Computed values

crystal & space group & case & functional & remark & result & measured \\
\hline
Zn7Cu & Fm-3m, cubic & - & TPSS & - & density of states within about 0.2 eV of the Fermi level 0.307 states/eV per atom & - \\
NiTi2Si2 & P4/mbm, tetragonal & fixed Ti2IrSi2 cell & HSE12+SOC & - & density of states within about 0.2 eV of the Fermi level 0.296 states/eV per atom & - \\
Al2Ta5Ti & P-4m2, tetragonal & - & r²SCAN & - & density of states within about 0.2 eV of the Fermi level 1.299 states/eV per atom & - \\
HfGe & P63/mmc & - & r²SCAN & - & density of states within about 0.2 eV of the Fermi level 0.317 states/eV per atom; mean Fermi velocity 5.252 10⁵ m/s & - \\
MgZnSiAl2 & I4mm, tetragonal & uniaxial [110] strain of +3%, laterally clamped & GGA-PBEsol & - & density of states within about 0.2 eV of the Fermi level 0.333 states/eV per atom; energy relative to the unstrained cell 4.803 meV/atom; uniaxial stress, positive in tension 2.932 GPa & - \\
ErTiSi & P4/nmm & +2.4% biaxial strain in the (110) plane & GGA-PBEsol & doubtful: the cells may be in different spin or electronic states, so their differences needn't come from the stated change & density of states within about 0.2 eV of the Fermi level 2.601 states/eV per atom; spin polarisation near the Fermi level -65.33 %; energy relative to the unstrained cell -3.175 meV/atom & - \\
AlNi2Co & P4/mmm, tetragonal & fixed CoNi2Ga cell & MS-B86bl & - & density of states within about 0.2 eV of the Fermi level 0.548 states/eV per atom; mean Fermi velocity 2.962 10⁵ m/s; spin polarisation near the Fermi level -63.09 %; largest spin moment on one atom 1.667 μB & - \\
Al4RhLaSi2 & P4/mmm, tetragonal & - & r²SCAN+SOC & - & density of states within about 0.2 eV of the Fermi level 0.284 states/eV per atom & - \\
AuAlMn2 & P4/mmm, tetragonal & - & GGA-PBEsol & - & density of states within about 0.2 eV of the Fermi level 0.718 states/eV per atom; mean Fermi velocity 2.784 10⁵ m/s; spin polarisation near the Fermi level -48.20 %; largest spin moment on one atom 2.881 μB; orbital moment of the most magnetic element 0.026 μB & - \\
AgCu3 & P63/mmc, hexagonal & - & MS-PBEl & - & density of states within about 0.2 eV of the Fermi level 0.324 states/eV per atom & - \\
NiAl2Cu3 & Pmmm & - & PBEsol+SOC & - & density of states within about 0.2 eV of the Fermi level 0.295 states/eV per atom & - \\
NiZr3O & Cmcm, orthorhombic & - & GGA-PBEsol & - & density of states within about 0.2 eV of the Fermi level 0.670 states/eV per atom & - \\
BiEuLi & P63/mmc, hexagonal & fixed LiBaBi cell & r²SCAN+SOC & doubtful & density of states within about 0.2 eV of the Fermi level 0.737 states/eV per atom & - \\
CaEuFe4Si4 & Cmmm & - & PBEsol+SOC & - & density of states within about 0.2 eV of the Fermi level 1.407 states/eV per atom; largest spin moment on one atom 6.314 μB; largest orbital moment on one atom, in size 0.545 μB & - \\
MnWCaP2 & I-4m2, tetragonal & -2% uniaxial strain parallel to [100] & r²SCAN & - & density of states within about 0.2 eV of the Fermi level 0.533 states/eV per atom; spin polarisation near the Fermi level 7.30 %; largest spin moment on one atom 3.194 μB & - \\
CoOs3V4 & P4/mmm, tetragonal & - & GGA-PBEsol & - & density of states within about 0.2 eV of the Fermi level 1.165 states/eV per atom; spin polarisation near the Fermi level -5.89 %; largest spin moment on one atom 1.020 μB & - \\
PdUAs2 & P4/nmm, tetragonal & - & HSE & - & density of states within about 0.2 eV of the Fermi level 0.381 states/eV per atom; spin polarisation near the Fermi level 41.52 %; largest spin moment on one atom 1.918 μB & ordered moment 1.69 μB (for U, 8.7 K, neutron diffraction) \\
Nd2Ru2Al & Immm & at 5 GPa & GGA-PBEsol & - & density of states within about 0.2 eV of the Fermi level 2.901 states/eV per atom; spin polarisation near the Fermi level 80.65 %; largest spin moment on one atom 2.952 μB & - \\
Ni3SrO4 & P4/mmm, tetragonal & - & MS1 & - & density of states within about 0.2 eV of the Fermi level 0.388 states/eV per atom; largest spin moment on one atom 0.944 μB & - \\
Nb2TaC3 & Immm, orthorhombic & pressurized to 3 GPa & r²SCAN & - & density of states within about 0.2 eV of the Fermi level 0.317 states/eV per atom & - \\
Ge3Te4 & R-3m, rhombohedral & pressurized to 1 GPa & r²SCAN+rVV10 & doubtful & density of states within about 0.2 eV of the Fermi level 0.487 states/eV per atom & - \\
CoNb8 & I4/mmm, tetragonal & - & GGA-PBEsol & - & density of states within about 0.2 eV of the Fermi level 0.892 states/eV per atom & - \\
WTaN2 & P-6m2, hexagonal & -2.4% (0001) biaxial strain & LDA (VWN) & - & density of states within about 0.2 eV of the Fermi level 0.373 states/eV per atom; mean Fermi velocity 6.147 10⁵ m/s & - \\
Au2LaSi2 & P4/nmm, tetragonal & - & PBEsol+SOC & - & density of states within about 0.2 eV of the Fermi level 0.297 states/eV per atom & - \\
SnIn2Ni5 & I4/mmm, tetragonal & - & r²SCAN & - & density of states within about 0.2 eV of the Fermi level 0.595 states/eV per atom & - \\
Ge3S4Te2 & P3m1 & +0.5% biaxial strain in the (0001) plane & r²SCAN+rVV10 & - & density of states within about 0.2 eV of the Fermi level 0.481 states/eV per atom & - \\
Au2YbLiP2 & P-3m1, trigonal & - & WC & - & density of states within about 0.2 eV of the Fermi level 1.347 states/eV per atom & - \\
Mo5Ti3 & P4/mmm, tetragonal & ε_biax = +2.4% in the (110) plane, all other strains zero & GGA-PBEsol & - & density of states within about 0.2 eV of the Fermi level 1.112 states/eV per atom; energy relative to the unstrained cell 23.09 meV/atom; mean in-plane stress, positive in tension 9.339 GPa & - \\
CuSrO2 & Cmcm, orthorhombic & -1.2% uniaxial strain parallel to [001] & WC & - & density of states within about 0.2 eV of the Fermi level 0.170 states/eV per atom; energy relative to the unstrained cell 1.300 meV/atom; uniaxial stress, positive in tension -2.428 GPa & - \\
MoVSnS6 & P3m1, trigonal & pressurized to 3 GPa & WC & - & density of states within about 0.2 eV of the Fermi level 0.311 states/eV per atom; spin polarisation near the Fermi level 31.22 %; largest spin moment on one atom 0.999 μB & - \\
SnFe3Ge & R-3m, rhombohedral & 120° magnetically ordered state & GGA-PBEsol & - & density of states within about 0.2 eV of the Fermi level 1.342 states/eV per atom; largest spin moment on one atom 1.540 μB; energy relative to the parallel start 223.2 meV per Fe atom & - \\
Ga2NAs & R3m, rhombohedral & - & rSCAN & - & density of states within about 0.2 eV of the Fermi level 0.109 states/eV per atom & - \\